DFT results

compound; space group; functional; result; experiment
CuPdP2O7; #15; r2SCAN; 46 component of the elastic stiffness tensor in Voigt notation 16.2 GPa; -
intermetallic TaFe2; #227; r2SCAN; "G-modulus 101 GPa; tensile modulus 260 GPa; Poisson's ratio 0.28; crystallographic density D_x 12.1 g cm⁻³; bulk modulus 200 GPa; A^U 0.23"; TaFe2 (P63/mmc): Young's modulus = 282 GPa (nanoindentation)